DFT results

CaPd₄P₂ (P4₂/mnm), (001) face, 5.5-Å-thick slab by HSE => vacuum work function 3.97 eV
PdCu5Zn6 (Cmmm), (010) surface, 5.7 Å film by HISS => vacuum work function 4.37 eV
MoRh (P4/mmm), (110) surface, 5.8 Å film by r²SCAN => vacuum work function 4.51 eV
Sc₅Sb₄S (I4/mmm), (110) face, 11.4-Å-thick slab by r2SCAN+D3(BJ)-ATM+SOC => vacuum work function 4.02 eV
YRu₂Ge₂ (I4/mmm), (100) face, 6.3-Å-thick slab by r²SCAN => vacuum work function 4.36 eV
NbRu2RhAl2 (P4mm), (110) surface, 4.3 Å film by r2SCAN+SOC => vacuum work function 4.59 eV
Mg8ScPt6 (R-3), (10-11) surface, 12.3 Å film by GGA-PBEsol => vacuum work function 3.73 eV
Ba2Pd6AlSb (R-3m), (11-20) surface, 10.3 Å film by GGA-PBEsol (remark: doubtful: the cell's symmetry or starting geometry may have kept it from a lower structure) => vacuum work function 4.09 eV
PbSnS2 (C2/m), (010) surface, 10.3 Å film by GGA-PBEsol (remark: doubtful) => vacuum work function 4.08 eV [observed: Sn0.5Pb0.5S (alloy, orthorhombic layered (SnS type), Pnma): work function = 4.2 eV (film, (100) face, UPS)]
body-centered cubic tantalum metal, (311) face, 5.4-Å-thick slab by vdW-DF2 => vacuum work function 4.20 eV [observed: Ta (A2, Im-3m): work function = 4.1 eV]
Sr₂CoPtO₆, (100) surface slab, around 8 Å in thickness by GGA-PBEsol => vacuum work function 5.16 eV
PdCu₅ (Cmmm), (100) face, 5.5-Å-thick slab by GGA-PBEsol => vacuum work function 4.85 eV